Calculated properties

Q: What does MACE-MPA-0 (machine-learned potential) give for PbLa2TiO6 in R-3?
A: The VRH shear modulus G is 39.17 GPa, the Hill Young's modulus E_H is 103.5 GPa, the elastic tensor component C11 is 216.7 GPa, the elastic tensor component C12 is 116.5 GPa, the elastic tensor component C13 is 44.45 GPa and the elastic tensor component C33 is 110.5 GPa.

Task: estimate the DFT (PBEsol) result for LiI in Fm-3m (-1% biaxial strain in the (001) plane) (remark: without LO-TO splitting).
Answer: top zone-centre optical mode 181 cm^-1
Experimentally, LiI (Fm-3m) has a highest zone-centre phonon of 144 cm⁻¹ (film, far-infrared transmission).

Task: estimate the DFT (r2SCAN) result for Co2Si (dicobalt silicide) in P63/mmc.
Answer: heat of formation -0.2 eV per atom
When Co2Si (Pnma) is measured, the formation enthalpy is -115 kJ/mol (298 K).

Q: What does DFT (PBEsol) give for NiAs-type molybdenum mononitride in P63/mmc?
A: The DOS within ~0.2 eV of E_F is 0.467 states/eV per atom and the average band velocity magnitude at E_F is 7.085 10⁵ m/s.

Task: estimate the DFT (r2SCAN) result for SiCO4 in P21 (+2.4% biaxial strain in the (010) plane).
Answer: maximum distance from C to its first-shell neighbors 1.393 Å and lattice strain Δd/d_0 of the (010) planes -0.407 %

Q: What does DFT (PBE) give for Tl2Pb2CuO6 in I4/mmm (at 2.5 GPa)?
A: The cell volume per atom is 15 Å³ per atom.

Q: What does DFT (PBEsol) give for YNbO4 in P-4m2 (remark: without LO-TO splitting)?
A: The top zone-centre optical mode is 648 cm^-1.
Experimentally, YNbO4 (M fergusonite (monoclinic), C2/c) has a highest zone-centre phonon of 832 cm⁻¹ (Raman-active modes only, Raman spectroscopy).

Task: estimate the DFT (PBEsol) result for In3GaAlN5 in R3m (remark: doubtful: the gap is so narrow that the bands may be inverted).
Answer: CBM effective mass 0.05 m_e

Task: estimate the DFT (PBE) result for BAl3N2P2 in Pm (remark: without LO-TO splitting).
Answer: top zone-centre optical mode 813 cm^-1

Task: estimate the HSE06@PBE result for BaMg2P2 in P-3m1 (+1.5% biaxial strain in the (0001) plane).
Answer: theoretical energy band gap 1.8 eV

Task: estimate the DFT (r2SCAN) result for Hg4SSeTe2 in P3m1.
Answer: unit cell dimension a 4.470 Å, cell parameter along the c axis 29.29 Å, calculated density 7.655 g/cm3, mean NN distance 2.704 Å, minimum first-shell distance around Se 2.687 Å and maximum distance from Se to its first-shell neighbors 2.717 Å

Task: estimate the DFT (LDA) result for CoNi3Si8 in Pmmm (at 10 GPa) (remark: doubtful).
Answer: DOS within ~0.4 eV of E_F 0.149 states/eV per atom